BeSiN2 in Pca21; PET-MAD-S 1.6 (machine-learned potential); volume 9 Å³/atom; vs expt.: BeSiN2 (Pna21): volume 8.36 Å³/atom (diffraction)
Ca3AsBrCl2 in P4/mmm, no. 123, using the Ca3PBrCl2 cell parameters; r²SCAN; elastic constant C33 114.5 GPa; elastic constant C44 21.12 GPa; Poisson's ratio (Hill average) 0.238; longitudinal speed of sound in a polycrystal 5.297 km/s; transverse speed of sound in a polycrystal 3.105 km/s; elastic Debye temperature 340.9 K
ZnRu2Nb in Fm-3m, no. 225; vdW-DF2; energy of formation -0.3 eV/atom
PdLi2Sr in Cmcm, no. 63; LDA; volume 22 Å³/atom
ZnCu2GeSTe3 in Aem2, no. 39; PBEsol; calculated band gap 0.0 eV
ZnNb4C2As in P-6m2, no. 187; PBEsol; energy of formation -0.6 eV/atom
HfMoNb in I4mm; PBEsol; volume 18 Å³/atom
manganese silicon telluride (Mn3Si2Te6) in P-31c, no. 163, P = 6 GPa; PBEsol (remark: not the ground state); net moment 0.8 μB/atom